We ran PBE+D3(BJ) on monoclinic PtHfS2Se2 (C2/m) and found that its mean atomic volume is 21.0 Å3/atom.
When RuNi3Ge2Si2 (Pm) is calculated with MACE-MPA-0 (machine-learned potential), the mean atomic volume is 13.3 Å3/atom.
We ran GGA-PBE on orthorhombic KCO2 (Pbam) and found that its mean atomic volume is 15.0 Å3/atom. In experiments on it, the volume is 14.35 Å³/atom (diffraction).
We ran GGA-PBE on cubic strontium magnesium rhenium oxide (Sr2MgReO6) (Fm-3m) (P = 20 GPa) and found that its mean atomic volume is 11.3 Å3/atom. Measurements on Sr2MgReO6 (I4/mmm) at ambient pressure find a volume of 12.30 Å³/atom (diffraction).
We ran PET-OMat-S (machine-learned potential) on trigonal ordered Ga0.625Al0.375N (P3m1) and found that its mean atomic volume is 11.3 Å3/atom.
When Na2Si2O5 (P4/mmm) is calculated with MACE-MPA-0+D3(BJ) (machine-learned potential), the mean atomic volume is 9.7 Å3/atom. In experiments on Na2Si2O5 (P21/c), the volume is 12.80 Å³/atom (diffraction).
We ran PBE+D3(BJ) on 1T-HfSe2 (P-3m1) (+0.5% biaxial strain in the (0001) plane) and found that its mean atomic volume is 24.4 Å3/atom.
We ran SevenNet-0 (machine-learned potential) on PbSrZr2O6 (P4/mmm) and found that its mean atomic volume is 14.8 Å3/atom.
We ran GGA-PBEsol on monoclinic ordered Ge1.5Si1.5N4 (Cc) and found that its mean atomic volume is 11.5 Å3/atom.
We ran LDA on alpha-cristobalite germanium dioxide and found that its mean atomic volume is 13.6 Å3/atom. In experiments on GeO2 (P42/mnm), the volume is 9.23 Å³/atom (diffraction).
When orthorhombic strontium titanate (Amm2) is calculated with PET-OMAD-S (machine-learned potential), the mean atomic volume is 11.8 Å3/atom. In the lab, SrTiO3 (Pm-3m) shows a volume of 11.85 Å³/atom (diffraction).
When monoclinic Mo3NbC2N2 (Pm) is calculated with r²SCAN, the mean atomic volume is 10.5 Å3/atom.
We ran GGA-PBEsol on rhombohedral ordered ZnS0.5Se0.5 (R3m) (+1.2% uniaxial strain parallel to [0001]) and found that its mean atomic volume is 20.9 Å3/atom.
We ran SevenNet-0 (machine-learned potential) on orthorhombic hafnium titanium selenide (Hf2TiSe6) (Immm) (remark: doubtful: it relaxed to a cell whose proportions differ from the given one's by over 8%) and found that its mean atomic volume is 22.8 Å3/atom.
When orthorhombic tantalum pentoxide (Pmmn) is calculated with PET-OMAD-S (machine-learned potential), the mean atomic volume is 13.8 Å3/atom. In experiments on Ta2O5 (Pmmm), the volume is 12.73 Å³/atom (diffraction).
When trigonal tungsten molybdenum niobium telluride (W2MoNbTe8) (P3m1) (P = 4 GPa) is calculated with rev-vdW-DF2, the mean atomic volume is 23.8 Å3/atom.